Computed values

compound & space group & experiment & method & remark & result \\
\hline
Mn11Fe(PO4)12 & Pm & - & r2SCAN+U & - & bandgap pressure coefficient α$_P$ -16.5 meV/GPa; calculated band gap volume deformation potential 0.84 eV; d ln M/d ln V 0.17; hydrostatic bulk modulus 50.5 GPa \\
LiSr2Al(CN2)4 & C2/c & - & DFT (r2SCAN) & - & bandgap pressure coefficient α$_P$ 36.6 meV/GPa; calculated band gap volume deformation potential -1.85 eV; hydrostatic bulk modulus 50.4 GPa \\
PdGeRuO$_6$ & P4$_2$nm & - & DFT (r2SCAN) & - & bandgap pressure coefficient α$_P$ 2.7 meV/GPa; calculated band gap volume deformation potential -0.65 eV; calculated slope of the minimum direct gap vs. ln(V/V$_0$) -0.65 eV; d ln M/d ln V 0.61; hydrostatic bulk modulus 241 GPa \\
α-CrCdO$_4$ & - & - & DFT (r2SCAN) & - & bandgap pressure coefficient α$_P$ -26.0 meV/GPa; calculated band gap volume deformation potential 1.37 eV; calculated slope of the minimum direct gap vs. ln(V/V$_0$) 1.37 eV; hydrostatic bulk modulus 52.6 GPa \\
Bi$_2$O$_3$ & P2$_1$/c & Bi2O3 (alpha, monoclinic, P21/c): bulk modulus 85.4 GPa (powder, 300 K, high-pressure synchrotron XRD) & DFT (r2SCAN) & - & bandgap pressure coefficient α$_P$ 12.2 meV/GPa; calculated band gap volume deformation potential -0.42 eV; calculated slope of the minimum direct gap vs. ln(V/V$_0$) -0.66 eV; hydrostatic bulk modulus 34.5 GPa \\
C$_6$H$_{20}$FeN$_{14}$O$_8$ & P-1 & - & r2SCAN+rVV10 & - & bandgap pressure coefficient α$_P$ -6.3 meV/GPa; calculated band gap volume deformation potential 0.11 eV; calculated slope of the minimum direct gap vs. ln(V/V$_0$) 0.01 eV; d ln M/d ln V -0.07; hydrostatic bulk modulus 18.1 GPa \\
AgMnSe$_2$O$_8$ & P-1 & - & DFT (r2SCAN) & - & bandgap pressure coefficient α$_P$ -57.0 meV/GPa; calculated band gap volume deformation potential 1.77 eV; calculated slope of the minimum direct gap vs. ln(V/V$_0$) 1.79 eV; d ln M/d ln V 0.01; hydrostatic bulk modulus 31.0 GPa \\
Zn$_2$S$_2$O$_7$ & P-1 & - & DFT (r2SCAN) & - & bandgap pressure coefficient α$_P$ 62.4 meV/GPa; calculated band gap volume deformation potential -3.86 eV; calculated slope of the minimum direct gap vs. ln(V/V$_0$) -4.01 eV; hydrostatic bulk modulus 61.9 GPa \\
AlCdCuS$_3$ & Cm & - & DFT (r2SCAN) & - & bandgap pressure coefficient α$_P$ 59.0 meV/GPa; calculated band gap volume deformation potential -4.48 eV; calculated slope of the minimum direct gap vs. ln(V/V$_0$) -4.37 eV; hydrostatic bulk modulus 75.9 GPa \\
ordered Mg$_{0.2}$Zn$_{0.8}$S & P3m1 & - & DFT (r2SCAN) & - & bandgap pressure coefficient α$_P$ 56.2 meV/GPa; calculated band gap volume deformation potential -4.14 eV; calculated slope of the minimum direct gap vs. ln(V/V$_0$) -4.14 eV; hydrostatic bulk modulus 73.6 GPa \\
Y4MgMn3O12 & P-1 & - & r2SCAN+U & - & bandgap pressure coefficient α$_P$ -19.4 meV/GPa; calculated band gap volume deformation potential 3.46 eV; calculated slope of the minimum direct gap vs. ln(V/V$_0$) 2.74 eV; d ln M/d ln V 0.23; hydrostatic bulk modulus 178 GPa \\
6H-perovskite MgBa$_3$Sb$_2$O$_9$ & - & - & DFT (r2SCAN) & - & bandgap pressure coefficient α$_P$ 63.8 meV/GPa; calculated band gap volume deformation potential -7.08 eV; calculated slope of the minimum direct gap vs. ln(V/V$_0$) -7.08 eV; hydrostatic bulk modulus 111 GPa \\
VCsP$_2$S$_7$ & C2 & - & DFT (r2SCAN) & - & bandgap pressure coefficient α$_P$ -22.8 meV/GPa; calculated band gap volume deformation potential 0.30 eV; calculated slope of the minimum direct gap vs. ln(V/V$_0$) 0.37 eV; d ln M/d ln V 0.09; hydrostatic bulk modulus 13.1 GPa \\
TaV2O6 & Amm2 & - & r2SCAN+U & - & bandgap pressure coefficient α$_P$ -20.9 meV/GPa; calculated band gap volume deformation potential 4.43 eV; calculated slope of the minimum direct gap vs. ln(V/V$_0$) 4.43 eV; d ln M/d ln V 0.23; hydrostatic bulk modulus 212 GPa \\
ordered HfFeIrGa$_{0.5}$Al$_{0.5}$ & P-4m2 & - & DFT (r2SCAN) & - & bandgap pressure coefficient α$_P$ 3.6 meV/GPa; calculated band gap volume deformation potential -0.78 eV; calculated slope of the minimum direct gap vs. ln(V/V$_0$) -0.76 eV; hydrostatic bulk modulus 216 GPa \\
1T-Gd$_2$CCl$_2$ & - & - & r2SCAN+rVV10 & - & bandgap pressure coefficient α$_P$ -42.7 meV/GPa; calculated band gap volume deformation potential 1.39 eV; calculated slope of the minimum direct gap vs. ln(V/V$_0$) 1.16 eV; d ln M/d ln V 0.01; hydrostatic bulk modulus 32.7 GPa \\
PdAg$_2$BaF$_6$ & C2/m & - & DFT (r2SCAN) & - & bandgap pressure coefficient α$_P$ -25.9 meV/GPa; calculated band gap volume deformation potential 1.39 eV; calculated slope of the minimum direct gap vs. ln(V/V$_0$) 1.29 eV; hydrostatic bulk modulus 53.6 GPa \\
Ho2Ti2O7 & Fd-3m & bulk modulus 213 GPa (high-pressure X-ray diffraction) & DFT (r2SCAN) & 4f levels left out & bandgap pressure coefficient α$_P$ 12.3 meV/GPa; calculated band gap volume deformation potential -2.59 eV; calculated slope of the minimum direct gap vs. ln(V/V$_0$) -2.02 eV; hydrostatic bulk modulus 210 GPa \\
SrFe(PO4)2 & P-1 & - & r2SCAN+U & - & bandgap pressure coefficient α$_P$ -65.6 meV/GPa; calculated band gap volume deformation potential 2.99 eV; d ln M/d ln V 0.47; hydrostatic bulk modulus 45.6 GPa \\
Cu$_2$CaO$_4$ & Pbcm & - & DFT (r2SCAN) & - & bandgap pressure coefficient α$_P$ -6.0 meV/GPa; calculated band gap volume deformation potential 0.44 eV; calculated slope of the minimum direct gap vs. ln(V/V$_0$) -0.10 eV; hydrostatic bulk modulus 74.3 GPa \\
AgTiMoO6 & P1 & - & DFT (r2SCAN) & - & bandgap pressure coefficient α$_P$ -23.9 meV/GPa; calculated band gap volume deformation potential 1.97 eV; calculated slope of the minimum direct gap vs. ln(V/V$_0$) 0.21 eV; d ln M/d ln V 0.14; hydrostatic bulk modulus 82.2 GPa \\
CuBa$_2$F$_6$ & I4/mmm & - & DFT (r2SCAN) & - & bandgap pressure coefficient α$_P$ -11.3 meV/GPa; calculated band gap volume deformation potential 0.76 eV; calculated slope of the minimum direct gap vs. ln(V/V$_0$) 0.44 eV; d ln M/d ln V 0.02; hydrostatic bulk modulus 67.3 GPa \\
Fe$_3$CoBi$_4$O$_{12}$ & P1 & - & r2SCAN+U & - & bandgap pressure coefficient α$_P$ -13.5 meV/GPa; calculated band gap volume deformation potential 1.43 eV; d ln M/d ln V 0.19; hydrostatic bulk modulus 106 GPa \\
ordered In$_{0.5}$Ga$_{0.5}$Se$_{0.5}$S$_{0.5}$ & P3m1 & - & r2SCAN+rVV10 & - & bandgap pressure coefficient α$_P$ -99.7 meV/GPa; calculated band gap volume deformation potential 2.54 eV; calculated slope of the minimum direct gap vs. ln(V/V$_0$) 2.54 eV; hydrostatic bulk modulus 25.5 GPa \\
Sm(NH$_2$SO$_3$)$_3$·2H$_2$O & P-1 & - & r2SCAN+rVV10 & 4f levels left out & bandgap pressure coefficient α$_P$ 107 meV/GPa; calculated band gap volume deformation potential -3.01 eV; calculated slope of the minimum direct gap vs. ln(V/V$_0$) -2.75 eV; hydrostatic bulk modulus 28.2 GPa \\
BaMgZnS3 & Cmcm & - & DFT (r2SCAN) & - & bandgap pressure coefficient α$_P$ -26.9 meV/GPa; calculated band gap volume deformation potential 1.38 eV; calculated slope of the minimum direct gap vs. ln(V/V$_0$) 0.25 eV; hydrostatic bulk modulus 51.1 GPa \\
Ti$_{11}$Ba$_2$O$_{24}$ & P1 & - & DFT (r2SCAN) & - & bandgap pressure coefficient α$_P$ 11.6 meV/GPa; calculated band gap volume deformation potential -1.40 eV; hydrostatic bulk modulus 120 GPa \\
NbCs$_3$Cl$_8$ & P6$_3$mc & - & r2SCAN+rVV10 & - & bandgap pressure coefficient α$_P$ -13.0 meV/GPa; calculated band gap volume deformation potential 0.19 eV; calculated slope of the minimum direct gap vs. ln(V/V$_0$) 0.21 eV; hydrostatic bulk modulus 14.3 GPa \\
CaMgTe$_2$O$_6$ & C2/c & - & DFT (r2SCAN) & - & bandgap pressure coefficient α$_P$ -119 meV/GPa; calculated band gap volume deformation potential 4.56 eV; calculated slope of the minimum direct gap vs. ln(V/V$_0$) 4.71 eV; hydrostatic bulk modulus 38.3 GPa \\
Zn2P2S6 & C2/m & - & r2SCAN+rVV10 & - & bandgap pressure coefficient α$_P$ 53.3 meV/GPa; calculated band gap volume deformation potential -1.49 eV; calculated slope of the minimum direct gap vs. ln(V/V$_0$) 1.52 eV; hydrostatic bulk modulus 28.1 GPa \\
Al$_4$MgO$_7$ & C2/c & - & DFT (r2SCAN) & - & bandgap pressure coefficient α$_P$ 41.5 meV/GPa; calculated band gap volume deformation potential -5.82 eV; calculated slope of the minimum direct gap vs. ln(V/V$_0$) -5.82 eV; hydrostatic bulk modulus 140 GPa \\
Ta$_6$PbCs$_2$Cl$_{18}$ & R-3 & - & DFT (r2SCAN) & - & bandgap pressure coefficient α$_P$ -21.4 meV/GPa; calculated band gap volume deformation potential 0.46 eV; calculated slope of the minimum direct gap vs. ln(V/V$_0$) 0.39 eV; hydrostatic bulk modulus 21.5 GPa \\